Computed values

Cd4SnSiO8 (I-4), +0.75% uniaxial strain along [001] by PET-MAD-S 1.6 (machine-learned potential) => mean atomic volume 14.7 A^3/atom
CdMg3SeTe3 (P4/mmm) by PET-OMat-S (machine-learned potential) => mean atomic volume 26.0 A^3/atom
MnCuZn₂ (P4/mmm, no. 123) by PBE => mean atomic volume 13.3 A^3/atom
YSc₂InN₄ (Cm, no. 8), +0.5% strain applied along the [100] axis by PBEsol => mean atomic volume 12.4 A^3/atom
rutile tin dioxide by PBE => mean atomic volume 12.7 A^3/atom [lab value: volume 11.92 Å³/atom (diffraction)]
CaPd₂As₂ (I4/mmm, no. 139), biaxially strained by -4.5% in the (001) plane by rSCAN => mean atomic volume 18.2 A^3/atom
ZrW₅N₆ (C2/m, no. 12) by PBEsol => mean atomic volume 10.7 A^3/atom
NbW₃CN₃ (P3m1, no. 156) by PBE => mean atomic volume 10.6 A^3/atom
LiGdSe₂ (R3̄m, no. 166) by PBEsol => mean atomic volume 22.7 A^3/atom
Cd2SeTe (C2/m) by PBEsol => mean atomic volume 24.8 A^3/atom
CoPdSi₄ (R3̄m, no. 166), -1% strain applied along the [0001] axis by r2SCAN => mean atomic volume 14.0 A^3/atom
Sr₂HfTiO₆ (Pmm2, no. 25) by PBEsol => mean atomic volume 13.0 A^3/atom
MgZnAl₄O₈ (Cm, no. 8), biaxially strained by -0.75% in the (001) plane by rigid-ion Morse (force field) => mean atomic volume 9.5 A^3/atom
Ba₃ZrTi₂O₉ (P4mm, no. 99), +3% strain applied along the [100] axis by PBEsol => mean atomic volume 13.6 A^3/atom
jadeite (NaAlSi₂O₆), biaxially strained by +1.5% in the (001) plane by PET-OMat-S+D3(BJ) (machine-learned potential) => mean atomic volume 10.4 A^3/atom [lab value: unstrained NaAlSi2O6 (C2/c): volume 10.03 Å³/atom (106 K, diffraction)]
ordered NiGe₀.₂₅Si₀.₇₅ (R3, no. 146) by PET-OMat-S (machine-learned potential) => mean atomic volume 11.9 A^3/atom